At the N12 level, PbGeTeO6 (space group P312) shows a calculated smallest direct gap of 2.691 eV.
At the BEEF-vdW level, Mg2SrAs2 (10-11) (space group P-3m1) (d_slab = 16.9 Å) shows a calculated smallest direct gap of 1.385 eV.
According to r²SCAN+D3(BJ), SrHOBr (010) (space group C2/m) (d_slab = 6.4 Å) has a calculated smallest direct gap of 4.654 eV.
According to HSE03, barium bismuth oxyborate (space group C2/m) has a calculated smallest direct gap of 4.484 eV and a harmonic mean of the directional hole effective masses of 2.822 m0.
According to mBEEF, WHfO4 (110) (space group I41md) (d_slab = 9.6 Å) (remark: doubtful: the gap is so narrow that the bands may be crossed or inverted) has a calculated smallest direct gap of 0.091 eV.
According to hybrid DFT (HSE06), Ga3P2As (010) (space group Cc) (d_slab = 11.7 Å) has a calculated smallest direct gap of 2.300 eV.
According to HSE06+D3, a 2D form of Mo2WSe3Te3 (space group Cm) (2-layer-thick film) has a calculated smallest direct gap of 1.548 eV.
According to HISS, Cd2MgSTe2 (010) (space group Imm2) (d_slab = 6.6 Å) has a calculated smallest direct gap of 2.854 eV.
According to r²SCAN+D3(BJ)-ATM, the (010) surface of ZrTiTe3 (space group P21/m) (3.8 Å film) (remark: doubtful: the gap is so narrow that the bands may be crossed or inverted) has a calculated smallest direct gap of 0.031 eV.
According to HSEsol, LuYO3 (11-20) (space group R3c) (d_slab = 8.5 Å) has a calculated smallest direct gap of 4.640 eV.
According to hybrid DFT (HSE06), magnesium ditelluride (010) (space group Pnnm) (d_slab = 17.6 Å) has a calculated smallest direct gap of 1.418 eV.
At the hybrid DFT (HSE06) level, MgNaCsO2 (001) (space group C2/c) (d_slab = 9.7 Å) shows a calculated smallest direct gap of 2.709 eV.
According to HLE16, PbTe2 (space group Pa-3) has a calculated smallest direct gap of 1.093 eV.
According to hybrid DFT (HSE06), PbCs2F6 (10-10) (space group P-3m1) (d_slab = 11.1 Å) has a calculated smallest direct gap of 5.987 eV.
At the hybrid DFT (HSE06) level, AuBa2P (11-20) (space group R-3m) (d_slab = 4.6 Å) shows a calculated smallest direct gap of 1.732 eV.
At the r²SCAN+SOC level, ReLaK2N4 (space group I-4) shows a calculated smallest direct gap of 2.384 eV.
At the HISS level, the (110) surface of CdSn4Se5 (space group I4/m) (13.2 Å film) shows a calculated smallest direct gap of 1.281 eV.
At the vdW-DF level, a (100) slab of MgK2GeSe4 (≈12-Å-thick layer, indices in the ordered crystal's lattice basis) shows a calculated smallest direct gap of 2.165 eV.
According to DFT (r2SCAN), the (100) surface of CaZrV2O8 (space group I-4m2) (3.5 Å film) has a calculated smallest direct gap of 3.127 eV.
At the hybrid DFT (HSE06) level, Ag3RbTe2 (110) (space group C2/m) (d_slab = 13.0 Å) shows a calculated smallest direct gap of 1.470 eV.
At the hybrid DFT (HSE06) level, CoGeTe (001) (space group Pbca) (d_slab = 16.5 Å) shows a calculated smallest direct gap of 0.939 eV. Measurements on bulk CoGeTe (orthorhombic, Pbca) find a band gap of 0.6 eV (approximate).
At the TM level, a 2D form of ordered Sn0.625Ge0.375O (space group Pmm2) (2-layer-thick film) shows a calculated smallest direct gap of 0.530 eV.
According to DFT (PBEsol), AlInCu2Se4 (100) (space group I-42m) (d_slab = 8.5 Å) has a calculated smallest direct gap of 0.637 eV.
At the HSE12s level, Bi2Ni2ZrMg (110) (space group I-42d) (d_slab = 4.4 Å) shows a calculated smallest direct gap of 0.675 eV.
According to hybrid DFT (HSE06), In2ScYN4 (110) (space group P4mm) (d_slab = 11.7 Å) has a calculated smallest direct gap of 1.831 eV.
According to hybrid DFT (HSE06), ordered Cd0.25Zn0.75S (010) (space group Pmn21) (d_slab = 13.4 Å) has a calculated smallest direct gap of 2.661 eV. Experimentally, Cd0.25Zn0.75S (alloy, P63mc) has a band gap of 3.2 eV (film, optical absorption).
According to hybrid DFT (HSE06), SrSiV2O8 (10-10) (space group P-3) (d_slab = 4.6 Å) has a calculated smallest direct gap of 3.705 eV.
At the HISS level, the (001) surface of SrHN (space group Cmcm) (13.6 Å film) shows a calculated smallest direct gap of 2.766 eV.
At the hybrid DFT (HSE06) level, Hg2Cd3S3Se2 (100) (space group C2) (d_slab = 14.1 Å) shows a calculated smallest direct gap of 1.807 eV.
At the vdW-DF2 level, lithium hexafluorozirconate (space group P-31m) shows a calculated smallest direct gap of 6.976 eV.
According to BLYP, CoLaN3 (space group P-1) has a calculated smallest direct gap of 0.488 eV.
At the hybrid DFT (HSE06) level, CuLuO3 (100) (space group Pnma) (d_slab = 12.2 Å) shows a calculated smallest direct gap of 1.812 eV.